formula & space group & system & theory & remark & result & measured \\
\hline
Fe3NiP2 & Pmc21 & - & DFT-r2SCAN & - & formation energy of the most stable exchange antisite pair -0.45 eV & - \\
Ga₂Al₄O₉ & No. 165 & - & DFT-r2SCAN & - & ion-clamped dielectric constant (r²SCAN) 3.35 & - \\
CaZr(BO₃)₂ & No. 148 & - & DFT-r2SCAN & - & B0 123 GPa & - \\
Th5Ge4As & I4/m & - & r²SCAN+rVV10 & - & net magnetization 0.00 μB per atom & - \\
Ru₃₆O & No. 156 & nonmagnetic calculation & DFT-r2SCAN & - & E_f 0.03 eV atom⁻¹ & - \\
Li₃DyPd₈Sn₄ & No. 123 & - & DFT-r2SCAN & 4f moments left out & net magnetization 0.00 μB per atom & - \\
B1 CaO & - & Nb_Ca & the study of a defect in HSE06 (with r²SCAN's lattice and size correction) & - & HSE06 donor ionization energy 1.42 eV; HSE06 depth of the defect's deepest level from the nearer band edge 2.41 eV & - \\
TlAcO₃ & No. 11 & V_O[0], under oxygen-rich conditions & DFT-r2SCAN & - & formation energy 1.76 eV & - \\
Hg₂TeO₅ & No. 33 & - & DFT-r2SCAN & - & atomic volume 13.6 Å³ per atom & volume 13.42 Å³/atom (diffraction) \\
MgNi₂O₄ & No. 141 & - & r²SCAN+U+rVV10 & - & net magnetization 0.29 μB per atom & - \\
ordered CdTe₀.₈Se₀.₂ & No. 156 & pair: Se Te & PET-MAD, in a cluster expansion on structures that the potential relaxed and DFT didn't & - & antisite concentration at 1000 K from a cluster expansion fitted to a machine-learned potential 80 %; E_ord (MLIP-CE) -4 meV/atom & - \\
Fe8Ni & I4/mmm & - & DFT-r2SCAN & - & mean formation energy of a set of vacancies 1.93 eV & - \\
Mn₁₅Ni₁₆Sn & No. 225 & - & DFT-r2SCAN & - & theoretical density 7.73 g/cm³; energy above the convex hull of competing phases 17 meV/atom; crystal binding energy relative to isolated atoms 4.21 eV atom⁻¹; electronic density of states at the Fermi level N(EF) 0.64 per eV per atom & - \\
HgCd₂O₃ & No. 12 & - & DD-RSH-CAM with spin-orbit coupling & - & calculated bandgap 2.07 eV & - \\
As₂S₃ & No. 62 & nonmagnetic calculation & r²SCAN+rVV10 & - & theoretical density 3.71 g/cm³; crystal binding energy relative to isolated atoms 3.20 eV atom⁻¹ & As2S3 (orpiment, P21/c): density 3.49 g/cm³ (specific gravity); As2S3 (phase not stated): cohesive energy 3.32 eV per atom (heats of formation) \\
Heusler Ni2MnGe & Fm-3m & - & DFT-r2SCAN & - & elastic shear modulus 36 GPa; Young's modulus of elasticity 101 GPa & - \\
Bi₂SnSe₄ & No. 166 & - & vdW-DF3-opt2 & - & theoretical density 7.14 g/cm³; energy above the convex hull of competing phases -1 meV/atom & - \\
(XeF₂)(IF₅) & No. 87 & gap: HSE06 & the Bethe-Salpeter equation (on r²SCAN's bands) & - & BSE binding energy of the lowest singlet exciton 3.401 eV; energy of the first bright exciton relative to the lowest singlet exciton 1671 meV; E(first non-dark singlet) − E(S1) 1671 meV; total oscillator strength of the first bright excitonic transition 0.22 per nm³; polarization-maximized oscillator strength of the lowest bright excitonic transition 0.3 per nm³; singlet–triplet energy gap ΔEST 826.4 meV & - \\
Zr₄N₃(311̄) & No. 12 & - & DFT-r2SCAN & - & E_surf 1.62 J m⁻² & - \\
ordered ZnTe₀.₅Se₀.₅ & No. 160 & - & r²SCAN+rVV10 & - & calculated lowest direct bandgap 1.03 eV & ZnTe0.5Se0.5 (alloy, F-43m): band gap 2.3 eV \\
Bi₂SnS₄ & No. 166 & - & HSE06+D3 & - & calculated bandgap 0.91 eV & Bi2SnS4 (hexagonal): band gap 0.54 eV \\
BaSm₂Mo₄O₁₆(001) & No. 15 & - & HSE06, as a correction to r²SCAN & 4f levels left out & depth of the HSE06 conduction band minimum below the vacuum level 2.16 eV; HSE06 ionization potential of the most stable surface 7.18 eV & - \\
Mg₂ZnO₃ & No. 71 & - & QSGW with the vertex & - & vertex-corrected QSGW band gap 6.50 eV; minimum direct band gap from QSGW with vertex corrections 7.14 eV & - \\
Li₁₆Fe₈CrB₇O₃₂ & No. 5 & - & DFT-HSE06 & - & calculated bandgap 2.01 eV & - \\